First-principles data

PBEsol gives AlB2PSb2 [I-4m2, no. 119] a volume of 18.6 Å^3/atom.
PBE predicts that Mo [Im-3m] has a volume of 15.8 Å^3/atom. Measurements on Mo (Im-3m) find a volume of 15.58 Å³/atom (diffraction).
PBE predicts that Cd2STe [Cm, no. 8] has a volume of 30.6 Å^3/atom.
PBEsol gives ZnAl2O4 spinel [Fd-3m] a volume of 9.5 Å^3/atom. As measured, it has a volume of 9.44 Å³/atom (diffraction).
PBEsol gives CdNaSi [P4/nmm, no. 129] a volume of 22.5 Å^3/atom.
LDA gives nickeline (AsNi) (+2% biaxial strain in the (0001) plane) a volume of 13.8 Å^3/atom. As measured, unstrained AsNi (P63/mmc) has a volume of 14.07 Å³/atom (diffraction).
LDA gives calcite-type AlBO3 [R-3c] a volume of 7.7 Å^3/atom. In the lab, AlBO3 (R-3c) shows a volume of 7.91 Å³/atom (diffraction).
PBEsol gives As2Fe [Pnnm, no. 58] (-3% uniaxial strain along [100]) a volume of 14.5 Å^3/atom. Experiment gives unstrained As2Fe (Pnnm) a volume of 15.23 Å³/atom (diffraction).
PBE gives alpha-Sn a volume of 36.8 Å^3/atom. Experiment gives it a volume of 34.19 Å³/atom (diffraction).
LAK predicts that α-B6O has a volume of 7.4 Å^3/atom. In the lab, it shows a volume of 7.34 Å³/atom (diffraction).
LDA gives antifluorite Na2Se (+1% biaxial strain in the (110) plane) a volume of 25.0 Å^3/atom. As measured, unstrained Na2Se (Fm-3m) has a volume of 26.31 Å³/atom (diffraction).
PBE gives tetragonal O3PbTi (at 4 GPa) a volume of 12.7 Å^3/atom. Experimentally, O3PbTi (P4mm) at ambient pressure has a volume of 12.62 Å³/atom (298 K, diffraction).